Zr2PbCaO6 in #25 was studied in DFT-PBE, where its volume equals 15 Å³/atom.
Within rev-vdW-DF2, CdSnO2 in #8 is found to have a volume of 16 Å³/atom.
Within rev-vdW-DF2, InBN2 in Amm2 is found to have a volume of 12 Å³/atom.
Within revTPSS, TaNbN2 in P4/mmm is found to have a volume of 11 Å³/atom.
Experiment gives unstrained VO2 (P42/mnm) a volume of 9.77 Å³/atom (diffraction). Within DFT (r2SCAN), rutile vanadium dioxide in #136 (under biaxial strain of +0.5% in the (001) plane) (remark: doubtful) is found to have a volume of 10 Å³/atom.
NiZnInBi in P3m1 (+0.5% biaxial strain in the (0001) plane) was studied in PET-MAD-S 1.6 (machine-learned potential), where its volume equals 20 Å³/atom.
Within MACE-MPA-0+D3(BJ) (machine-learned potential), GdGa3O6 in Cm (+3.6% biaxial strain in the (001) plane) is found to have a volume of 13 Å³/atom.
When unstrained AlAs (F-43m) is measured, the volume is 22.67 Å³/atom (diffraction). Within GFN1-xTB (tight binding), aluminum arsenide (under biaxial strain of +1.6% in the (110) plane) is found to have a volume of 22 Å³/atom.
MgZr2P3Cl in P4/mmm was studied in DFT-PBEsol, where its volume equals 20 Å³/atom.
As measured, PbMgLi2 (Fm-3m) has a volume of 19.49 Å³/atom (diffraction). Within DFT (LDA), PbMgLi2 in #225 is found to have a volume of 18 Å³/atom.
Pb2CGe in R3m was studied in revPBE, where its volume equals 27 Å³/atom.
Pb2SnZrO6 in Fm-3m was studied in DFT-PBE, where its volume equals 14 Å³/atom.
Within rev-vdW-DF2, GeSi4C5 in R3m (at 1 GPa) is found to have a volume of 12 Å³/atom.
Within PET-OMat-S (machine-learned potential), Ni2CoFe3 in #12 (+1% uniaxial deformation along [001]) is found to have a volume of 11 Å³/atom.
Experimentally, CuAl (C2/m) at ambient pressure has a volume of 14.03 Å³/atom (diffraction). CuAl in #221 (P = 8 GPa) was studied in PET-OMAD-S (machine-learned potential), where its volume equals 12 Å³/atom.
Within PBE+D3(BJ), Ir2Se3Te in #156 is found to have a volume of 21 Å³/atom.